IrBiP (P21/c), (010) surface, 9.4 Å film by HSE06 hybrid DFT (remark: doubtful: it includes the strain energy of another functional's geometry) → surface energy γ 1.18 J/m^2
AgCsBr2, (100)-oriented film, thickness ≈ 10 Å by DFT (PBEsol) → unit cell dimension a 5.195 Å, b-axis length 10.13 Å, average nearest-neighbour interatomic distance 2.872 Å, thickness between the outermost atoms 8.120 Å
NiIr4 (R-3m), (10-11) slab, t_film = 7.0 Å by r2SCAN+rVV10 → work function Φ 5.27 eV
Ti2HfScSb2 (I4mm), substitutional Ta on the Ti site, on 1 of 10 sublattice sites by SevenNet-l3i5 (machine-learned potential) → substitutional energy 0.68 eV
WTi3C4 (I4/mmm), (100) surface, 8.6 Å film by HSE12s → electronic DOS in a window of about ±0.2 eV centered on the Fermi energy 0.192 states/eV per atom
Mn2SrF6 (C2/m) by DFT (PBEsol) (remark: not the ground state) → Debye temperature from elastic constants 291.5 K
VZrAt6 (P-31m), neutral Zr interstitial, 24-atom host supercell by PBEsol+SOC (remark: doubtful: the moment doesn't fit the electron count, so bands are partly filled on this k-mesh) → cell spin magnetic moment 10.04 μB, highest spin moment of any atom 2.420 μB, maximum magnitude of the site-projected orbital moment 0.135 μB
Mg2Zn3S5 (Imm2), F substituting for S (next to 3 Mg and 1 Zn), 1 in 15 by r2SCAN meta-GGA → computed widest DOS gap near the Fermi level EF 1.346 eV, computed HOMO-LUMO gap 0.398 eV
α-vanadium(V) oxide (Pmmn), substitutional P on the O site (2-fold site), on 1 of 20 sublattice sites by vdW-DF-C09 → cell spin magnetic moment 2.996 μB, highest spin moment of any atom 1.260 μB
CuS2C2O6F6 (P-1), ultrathin sheet, 2-layer-thick film by HSE06+D3(BJ) (remark: doubtful) → electron band mass 4.91 m_e
PtSe (P42/m), neutral Pt interstitial, 32-atom cell, Pt-rich by r2SCAN meta-GGA → formation energy E_f 3.15 eV
Ir3ZrMg2 (P2/m) by SCAN+rVV10 → electronic DOS in a window of about ±0.4 eV centered on the Fermi energy 0.303 states/eV per atom
PdTa2S6 (C2/m), substitutional Br on the S site (site 2 of 3), on 1 of 18 sublattice sites by optB88-vdW → electronic DOS in a window of about ±0.4 eV centered on the Fermi energy 0.166 states/eV per atom
cubic perovskite MoBaO3, substitutional Ge on the Mo site, doped with 25% germanium by MGGAC → electronic DOS in a window of about ±0.4 eV centered on the Fermi energy 0.330 states/eV per atom
Bi2O3 (Pbcn) by DFT (PBEsol) → mean atomic volume 17.2 Å3/atom; vs experiment: Bi2O3 (P-421c): volume 16.88 Å³/atom (diffraction)
calcium nitride hydride (Fd-3m), neutral H interstitial, 32-atom host supercell by DFT-LDA → computed widest DOS gap near the Fermi level EF 1.957 eV, computed HOMO-LUMO gap 0.000 eV
GaZn3Sr4 (Pmm2), neutral Ga interstitial, 32-atom host supercell by r2SCAN+SOC → electronic DOS in a window of about ±0.4 eV centered on the Fermi energy 0.730 states/eV per atom
La6Co2N (C2/m), (010) surface, 5.7 Å film by DFT (PBEsol) → surface energy γ 0.78 J/m^2
UKF6 (R-3), (11-20) slab, t_film = 7.7 Å by HSE06 hybrid DFT → ionization potential (IP) 8.81 eV
CuV9 (Cmmm), (010) slab, t_film = 5.9 Å by HSE03 → computed E_gap 0.00 eV
WV2, (10-10)-oriented film, ~11 Å slab cut parallel to the {211} planes of the cubic parent structure by HSE06 hybrid DFT → electronic DOS in a window of about ±0.2 eV centered on the Fermi energy 0.796 states/eV per atom
ordered InSe0.5S0.5 (P2/m) by optPBE-vdW → hole effective mass (harmonic mean over directions) 0.320 m_e
TaLi7O6 (R3), substitutional Se on the O site (6-fold site), on 1 of 24 sublattice sites by HSE06 hybrid DFT → computed widest DOS gap near the Fermi level EF 4.732 eV, computed HOMO-LUMO gap 4.732 eV
Au4LaBa, (11-20)-oriented film, approximately 7 Å thick, indexed in the ordered unit cell, with Pt on the outermost Au sites by DFT (PBEsol) → computed E_gap 0.00 eV